DFT results

As measured, Ta2O5 (Pmmm) has a volume of 12.73 Å³/atom (diffraction). Within DFT (PBEsol), Ta2O5 (Cmmm, no. 65) (P2/m before relaxation) is found to have a volume of 13.8 Å³/atom. Within MACE-MPA-0 (machine-learned potential), Ga5AlB2N8 (P3m1, no. 156) is found to have a volume of 10.1 Å³/atom. In4CuO7 (C2/m, no. 12) was studied in PET-OMat-S (machine-learned potential), where its volume equals 14.3 Å³/atom. Measurements on C10H5ClO3 (P-1) find a volume of 11.05 Å³/atom (100 K, diffraction). Within r²SCAN+D3(BJ), C10H5ClO3 (P-1, no. 2) is found to have a volume of 10.7 Å³/atom. Ga3VO7 (R3m, no. 160) was studied in DFT (PBEsol), where its volume equals 12.0 Å³/atom. AlAsSSe3 (P1, no. 1) was studied in OFR2, where its volume equals 25.8 Å³/atom. Sr4Te3 (R-3m, no. 166) (-0.8% uniaxial strain parallel to [1-100]) was studied in hybrid DFT (HSE06), where its volume equals 41.1 Å³/atom. Within DFT (r2SCAN), Rb2SrCdSb2 (P-4m2, no. 115) is found to have a volume of 39.2 Å³/atom. Within DFT (r2SCAN), AgCuHgGeSe4 (C2, no. 5) is found to have a volume of 24.8 Å³/atom. Pb2ScBiO6 (Fm-3m, no. 225) was studied in SevenNet-0 (machine-learned potential), where its volume equals 14.6 Å³/atom. Within EAM (force field), Pt5Cu7 (Cmmm, no. 65) is found to have a volume of 12.6 Å³/atom. Within mBEEF, CrP2 (P63/mmc, no. 194) is found to have a volume of 14.2 Å³/atom. TaNb3As2Bi2 (Cm, no. 8) was studied in PET-MAD-S 1.6 (machine-learned potential), where its volume equals 20.1 Å³/atom. TiAg2Al4 (R-3m, no. 166) was studied in DFT (r2SCAN), where its volume equals 17.0 Å³/atom. MgCdHg2Se4 (P3m1, no. 156) was studied in hybrid DFT (HSE06), where its volume equals 28.6 Å³/atom. Zr4Fe2Pt2SbAs3 (C2, no. 5) was studied in PET-MAD-S 1.6 (machine-learned potential), where its volume equals 18.7 Å³/atom. When unstrained Bi3Se4 (R-3m) is measured, the volume is 29.67 Å³/atom (diffraction). Bi3Se4 (R-3m, no. 166) (-2% uniaxial strain parallel to [0001]) was studied in GFN1-xTB (tight binding) (remark: doubtful: it relaxed to a cell whose proportions differ from the given one's by over 8%), where its volume equals 25.6 Å³/atom. Within rVV10, NbS2 (P63/mmc, no. 194) is found to have a volume of 19.7 Å³/atom. Ba3Ga2Ge2 (Immm, no. 71) was studied in DFT (PBEsol), where its volume equals 30.3 Å³/atom. NbSn3S2Se6 (P2/m) was studied in r²SCAN+rVV10, where its volume equals 25.0 Å³/atom. Within DFT (PBEsol), Na4CuP2 (R-3m, no. 166) is found to have a volume of 23.6 Å³/atom. SrLaCu2Al12 (I4/mmm, no. 139) was studied in PET-OMAD-S (machine-learned potential), where its volume equals 19.0 Å³/atom. Within DFT (r2SCAN), MgSnCSe (Pmm2) is found to have a volume of 20.8 Å³/atom. In experiments on Ba3Ge4 (Cmmm) at ambient pressure, the volume is 31.12 Å³/atom (diffraction). Ba3Ge4 (Immm, no. 71) (pressure: 4.5 GPa) was studied in DFT (PBEsol), where its volume equals 26.9 Å³/atom. Measurements on unstrained CaSiO3 (P-1) find a volume of 13.23 Å³/atom (diffraction). davemaoite (CaSiO3) (Pm-3m, no. 221) (-1.5% uniaxial strain parallel to [001]) was studied in PBEsol+D3, where its volume equals 9.0 Å³/atom. Ba4Al6O12Te (I-43m, no. 217) was studied in MACE-MPA-0 (machine-learned potential), where its volume equals 19.9 Å³/atom. Within MACE-MPA-0 (machine-learned potential), La3Pd2Ge4 (C2/m) (-1% uniaxial strain along [010]) is found to have a volume of 23.7 Å³/atom. ScBiTe3 (P-1, no. 2) was studied in DFT (PBEsol), where its volume equals 32.3 Å³/atom. Mn2GeBr6 (P-31m, no. 162) (P-31m-type order, 33% pairs of dissimilar atoms) was studied in r²SCAN+rVV10, where its volume equals 27.4 Å³/atom. Mn3Ni (Pm-3n) was studied in MEAM (force field), where its volume equals 12.3 Å³/atom. BaMg2P2O8 (P-3, no. 147) ((0001) in-plane biaxial strain of -3%) was studied in DFT (r2SCAN), where its volume equals 14.8 Å³/atom. V4CoNi3Si4 (Pmm2, no. 25) (pressure: 8 GPa) was studied in DFT (PBEsol), where its volume equals 12.7 Å³/atom.